First-principles data

Crystal; Symmetry; measured; Method; Volume [Å³/atom]
tetragonal PtO; -; volume = 12.34 Å³/atom (diffraction); r2SCAN; 12.9
tetragonal HoFeCoGe2; I-4m2, tetragonal; -; r2SCAN; 16.2
Hf4ZnN2; P63/mmc; -; r2SCAN; 15.5
orthorhombic Sc4PtGa3; Pmm2, orthorhombic; -; r2SCAN; 19.3
L12 YAl3; -; -; r2SCAN; 19.1
orthorhombic Sc3Ge4; Cmcm, orthorhombic; -; PBEsol; 18.5
rhombohedral TaNi4Al3; R-3m, rhombohedral; -; r2SCAN; 12.5
Ag2In2SiSe6; Cc; -; r²SCAN+rVV10; 25.6
orthorhombic CaB4; Pnma, orthorhombic; -; r2SCAN; 9.8
half-Heusler ZrPdSn; -; volume = 21.05 Å³/atom (diffraction); r²SCAN+rVV10; 21.2
rhombohedral InSbS2; R-3m, rhombohedral; -; r²SCAN+rVV10; 24.6
Y2GeAs; Cmcm; -; r²SCAN+rVV10; 23.6
tetragonal CaPt2Zn4; P4_2/mnm, tetragonal; -; r2SCAN; 16.9
orthorhombic Dy3TaO7; C222_1, orthorhombic; -; r²SCAN0; 13.1
Hf9Re4As; P63/mmc; -; r2SCAN; 19.7
Tl5Cu4S4; I4/m; -; r2SCAN; 21.8